Ga2SeS in P-3m1, sheet, 1 layer; vdW-DF-C09 (remark: doubtful); ionization potential 5.90 eV
CdHg₄Se₆Zn in Cm, (010) facet, 19.2 Å slab; PBE+D3(BJ); ionization potential 5.43 eV
AlN in F-43m, (110) surface, 15.5 Å film; revPBE+D3(BJ); ionization potential 5.48 eV [measured: AlN (P63mc): ionisation energy = 9.5 eV (air-exposed epitaxial film, unchanged after sputter and anneal, synchrotron ARUPS)]
InP, (110) facet, 16.6 Å slab; HSE06@PBE; ionization potential 5.56 eV [measured: ionisation energy = 5.85 eV ((110) face, photoemission)]
AlInSe₃ in R3c, (112̄0) facet, 6.6 Å slab; PW91; ionization potential 5.61 eV
As₂Ga₃P in I4̄m2, (100) facet, 4.0 Å slab; HSE06@PBE; ionization potential 5.63 eV
MoSSe in Cm, 2D slab, number of layers: 3; vdW-DF (remark: doubtful); ionization potential 5.34 eV
LiInO2 in I41/amd, (001) surface, 7.0 Å film; DFT-PBEsol; ionization potential 5.35 eV